Calculated properties

At the SevenNet-0 (machine-learned potential) level, BaSrBi (#139) (+1% biaxial strain in the (001) plane) shows a volume per atom of 43.8 A^3/atom.

According to PBE, HfC (#194) has a mean density of states in a window of roughly ±0.2 eV centred on EF of 0.088 states/eV per atom and an energy per atom referenced to form 1 in space group P63mc of -286.4 meV atom⁻¹.

At the PBEsol level, Sr2HfSnO6 (C2/m) (at 1.5 GPa) shows a volume per atom of 13.4 A^3/atom.

At the PBE level, TiNbN2 (#123) (remark: doubtful: the k-mesh, or the interpolation on it, may be too coarse) shows a mean density of states in a window of roughly ±0.2 eV centred on EF of 0.487 states/eV per atom and a mean Fermi speed of 7.363 10⁵ m/s.

At the GW (G₀W₀@PBE) level, stishovite (SiO2) (+2.4% shear strain between [001] and [100]) shows a calculated band gap of 7.53 eV. Measurements on unstrained SiO2 (P42/mnm) find an optical gap of 8.75 eV (single crystal, 290 K, optical absorption threshold).

According to PBE+D3(BJ), ordered W0.75Mo0.25Se1.5Te0.5 (#25) (+1% uniaxial strain along [001]) (remark: doubtful) has a mh* (harmonic average over directions) of 1.020 m_0.

According to PBEsol, TiTaSiGe (#25) (+0.8% biaxial strain in the (010) plane) has a maximum first-shell Ta–neighbour separation r_max of 3.102 Å and a (010) out-of-plane strain of -0.775 %.

At the vdW-DF-cx level, 2H delafossite CuInO2 (+1.2% shear strain between [11-20] and [0001]) shows a strain energy of 0.076 meV atom⁻¹ and a shear stress σs of 0.143 GPa.

According to MACE-MPA-0 (machine-learned potential), MnVSi2 (#4) (-3.6% uniaxial strain along [010]) has a strain energy of 13.33 meV atom⁻¹ and a uniaxial tensile stress (negative in compression) of -9.603 GPa.

According to r²SCAN, GeSiO4 (I-4m2) (remark: doubtful: it includes the strain energy of another functional's geometry) has a heat of formation of -2.28 eV/atom.

According to PBEsol, ordered In0.5Ga0.5Te (#140) (+1.2% biaxial strain in the (001) plane) has a (001) out-of-plane strain of -0.637 %.

At the rev-vdW-DF2 level, Ti3SSe5 (P3m1) shows a mean density of states in a window of roughly ±0.2 eV centred on EF of 0.297 states/eV per atom.

According to PBEsol, SnCSi2O8 (P3m1) (remark: doubtful) has a mh* (harmonic average over directions) of 2.437 m_0.

According to MACE-MPA-0 (machine-learned potential), ordered Hf0.5Ti0.5SeTe (#10) has a bulk modulus B0 of 11 GPa.

At the PBEsol level, Mn6PtNiN2 (#123) shows a mean density of states in a window of roughly ±0.2 eV centred on EF of 1.228 states/eV per atom.

At the PBE+D3(BJ) level, AgAsCl4 (#2) shows a ρ_calc of 3.723 g/cm³, an average nearest-neighbor distance of 2.455 Å, a lattice constant a of 3.368 Å, a unit cell dimension b of 6.583 Å, a c lattice constant of 7.091 Å and an average distance from the As site to its 4 nearest neighbors of 2.445 Å.

According to PBEsol, Fe5Co3 (#12) (-1.2% biaxial strain in the (001) plane) has a volume per atom of 10.8 A^3/atom.

According to PBE+U, BaLu2Ni2O7 (C2/m) has a lattice constant a of 5.521 Å, a unit cell dimension b of 19.37 Å, a c lattice constant of 5.446 Å and a ∠(a, c) of the conventional cell of 90.30 °.

At the MACE-MPA-0 (machine-learned potential) level, KNa2PS4 (#121) shows a lowest optical-branch frequency at the BZ center (negative for an imaginary mode) of 66.66 cm⁻¹.

At the HSE06@PBE level, a sheet of GaTe (+3% uniaxial strain in its plane, at right angles to a shortest lattice vector) shows a calculated smallest direct gap of 2.036 eV.

According to PET-OMAD-S (machine-learned potential), WSe3 (#74) has a lowest optical-branch frequency at the BZ center (negative for an imaginary mode) of -41.06 cm⁻¹.

At the SevenNet-l3i5 (machine-learned potential) level, Ag2CdPb (#25) shows a lowest optical-branch frequency at the BZ center (negative for an imaginary mode) of 40.09 cm⁻¹.

According to LDA, HfZr (P-6m2) (+2% biaxial strain in the (0001) plane, other dimensions held) has a lowest optical-branch frequency at the BZ center (negative for an imaginary mode) of 76.96 cm⁻¹.

At the PET-MAD-S 1.6 (machine-learned potential) level, K2HgAs (#194) (+2% biaxial strain in the (10-10) plane) shows a strain energy of 1.465 meV atom⁻¹ and a mean in-plane stress σ∥ (positive = tensile) of 0.371 GPa.

According to PBEsol, HfWN2 (#156) has a heat of formation of -0.78 eV/atom.

According to SevenNet-l3i5+D3(BJ) (machine-learned potential), TiO2 (P3221) has an energy relative to the P3121 phase of -0.52 meV atom⁻¹.

According to PBEsol, HfTi3O8 (C222) (+1.5% biaxial strain in the (010) plane) has a maximum first-shell Ti–neighbour separation r_max of 2.029 Å and a (010) out-of-plane strain of -2.092 %.

At the Tersoff (force field) level, ordered Ge0.125Si0.875 (#121) (-0.5% biaxial strain in the (001) plane) shows a strain energy of 0.451 meV atom⁻¹ and a mean in-plane stress σ∥ (positive = tensile) of -0.716 GPa.

According to PBEsol+D3+SOC, Ge3C (#156) (at 8 GPa) has a mean density of states in a window of roughly ±0.2 eV centred on EF of 0.189 states/eV per atom.

At the GLLB-SC level, GaAlO3 (Cm) (+1.5% uniaxial strain along [100]) shows a calculated smallest direct gap of 5.580 eV. When GaAlO3 (alloy, R-3c) is measured, the band gap is 6.45 eV (film, XPS energy-loss onset).

According to PBE, FeCoSi4 (R-3m) (-1.2% biaxial strain in the (0001) plane) has a mean density of states in a window of roughly ±0.2 eV centred on EF of 0.602 states/eV per atom and a mean in-plane stress σ∥ (positive = tensile) of -2.930 GPa.

According to optB88-vdW, fluorite-type CoSi2 (Fm-3m) has a mean density of states in a window of roughly ±0.2 eV centred on EF of 0.354 states/eV per atom, a mean Fermi speed of 7.307 10⁵ m/s, a shear modulus (VRH average) of 59.39 GPa, a VRH Young's modulus of 158.9 GPa, a C11 of 217.6 GPa and a C12 of 136.8 GPa. As measured, it has a Young's modulus of 160 GPa, a C11 of 225 GPa (single crystal, 298 K, ultrasonic) and a C12 of 138 GPa (single crystal, 298 K, ultrasonic).